rock-salt carborundum (#225), uniaxial strain ∥ [111]: +2.4% by PBE -> electronic density of states near the Fermi level (within about 0.2 eV) 0.161 states/eV per atom, average Fermi velocity 5.411 10⁵ m/s, uniaxial stress σ (positive in tension) 14.93 GPa
zinc-blende cadmium(II) telluride (#216), under biaxial strain of -1% in the (001) plane by PW91 -> volume 36.4 Å^3/atom [measured: unstrained CdTe (F-43m): volume 34.01 Å³/atom (diffraction)]
ScCu<sub>2</sub>AlO<sub>4</sub> (#164) by WC (remark: doubtful) -> direction-averaged hole mass m<sub>h</sub> (harmonic mean) 1.607 m_e
GaAlNP (#25), +1% biaxial strain parallel to (001), zero out-of-plane strain by PBE -> nearest-neighbor distance averaged over all atoms 2.099 Å, shortest P–neighbor distance in the first coordination shell 2.304 Å, maximum first-shell bond length around phosphorus 2.331 Å
GaAlNAs (#156), under biaxial strain of +1.6% in the (0001) plane by PBE -> electronic density of states near the Fermi level (within about 0.2 eV) 0.098 states/eV per atom
ruthenium monoaluminide (#198) by LDA -> formation enthalpy -0.45 eV atom⁻¹ [measured: RuAl (Pm-3m): formation enthalpy -120 kJ/mol, or -0.64 eV/atom]
TiWCN (#25) by PET-MAD-S 1.6 (machine-learned potential) (remark: without LO-TO splitting) -> highest optical phonon frequency at Γ 679 cm-1
InAlGa2O6 (Cm) by r²SCAN -> electron band mass 0.28 m_e
GaY<sub>2</sub>BN<sub>4</sub> (#6) by HSE06@PBE -> calculated electronic band gap 2.94 eV
BaIn<sub>4</sub>Sn<sub>3</sub> (#123) by PBE -> electronic density of states near the Fermi level (within about 0.2 eV) 0.565 states/eV per atom
monoclinic caesium dihydrogen phosphate (#11), uniaxial strain ∥ [001]: -3% by AM05 -> volume 14.4 Å^3/atom [measured: unstrained CsH2PO4 (P21/m): volume 14.67 Å³/atom (diffraction)]
Bi<sub>2</sub>AlGaO<sub>6</sub> (#146) by MACE-MPA-0 (machine-learned potential) -> Hill-averaged shear modulus G<sub>H</sub> 48.71 GPa, polycrystalline Young's modulus (Hill) 127.7 GPa, elastic stiffness constant C<sub>11</sub> 240.0 GPa, elastic stiffness constant C<sub>12</sub> 111.4 GPa, elastic stiffness constant C<sub>13</sub> 37.72 GPa, elastic stiffness constant C<sub>33</sub> 188.5 GPa
ordered PdGe<sub>0.5</sub>Si<sub>0.5</sub> (#51) by PET-OMat-S (machine-learned potential) -> Hill-averaged shear modulus G<sub>H</sub> 39.88 GPa, polycrystalline Young's modulus (Hill) 108.9 GPa
PdCoOS (#160), uniaxial strain ∥ [0001]: -1.2% by AM05 -> elastic strain energy 2.029 meV/atom, uniaxial stress σ (positive in tension) -4.603 GPa
Sb<sub>2</sub>FeNiS<sub>2</sub> (#6) by PBE (remark: doubtful) -> density ρ 6.637 g/cc, nearest-neighbor distance averaged over all atoms 2.395 Å, unit-cell parameter a 4.887 Å, b-axis length 3.691 Å, c 5.855 Å, lattice parameter β (conventional cell) 90.27 deg
TlAsS<sub>2</sub> (#166) by r²SCAN -> density ρ 6.223 g/cc, nearest-neighbor distance averaged over all atoms 2.739 Å, unit-cell parameter a 3.786 Å, c 22.14 Å, mean bond length between the As site and its 6 nearest neighbours 2.598 Å [measured: TlAsS2 (lorandite, P21/c): density 5.53 g/cm³]
La5Si3 (I4/mcm) by r²SCAN (remark: doubtful: it includes the strain energy of another functional's geometry) -> formation enthalpy -0.67 eV atom⁻¹
Ga6AlAs7 (R3m), +3% uniaxial strain along [1-100], other dimensions held by PBEsol (remark: doubtful: the gap is so narrow that the bands may be inverted) -> direction-averaged hole mass m<sub>h</sub> (harmonic mean) 0.052 m_e
wurtzite GaAs (P63mc), -0.75% uniaxial strain along [0001] by GFN1-xTB (tight binding) -> volume 24.0 Å^3/atom [measured: unstrained GaAs (F-43m): volume 22.59 Å³/atom (diffraction)]
NbMoSeSTe<sub>2</sub> (#156) by LDA -> electronic density of states near the Fermi level (within about 0.2 eV) 0.610 states/eV per atom
NaYMn<sub>2</sub>O<sub>6</sub> (#187) by PBE -> largest single-site spin moment (m<sub>max</sub>) 2.676 μB
W<sub>6</sub>ZnSiSe<sub>6</sub> (#174), at p = 6 GPa by PBE -> electronic density of states near the Fermi level (within about 0.4 eV) 0.298 states/eV per atom
WTeMo2O12 (Cm), -1.5% biaxial strain in the (001) plane, other dimensions held by optB88-vdW -> electron band mass 1.91 m_e
ordered GeS<sub>0.25</sub>Se<sub>0.75</sub> (#6), -2.4% biaxial strain parallel to (001), zero out-of-plane strain by HSE06@PBE -> calculated electronic band gap 0.81 eV [measured: GeS0.25Se0.75 (alloy, Pnma): band gap 1.27 eV (nanostructure, diffuse reflectance)]